Simulation summary

Formula	Symmetry	Functional	Remark	Computed band gap [eV]	measured
tetragonal copper mercury fluoride CuHgF4	I4/mcm	HSE	-	3.78	-
epsilon-InSe	-	GW (G0W0 from r2SCAN)	-	1.41	band gap = 1.31 eV (4 K, near-band-edge photoluminescence peak)
rhombohedral calcium magnesium bismuth iodide CaMgBiI	R-3m	r2SCAN+rVV10	-	1.69	-
Ag2Au9Sn	P4/mmm	r²SCAN	-	0.00	-
trigonal TbTmGeI2	P3m1	HSE	4f levels left out	0.46	-
tetragonal Ru-In-Ga compound Ru2In2Ga	P4/mbm	r²SCAN	-	0.00	-
NbNi2Te2Se	P21/m	HSE	-	0.00	-
trigonal rubidium silver lead fluoride Rb3AgPb2F9	P-3m1	HSE	-	0.00	-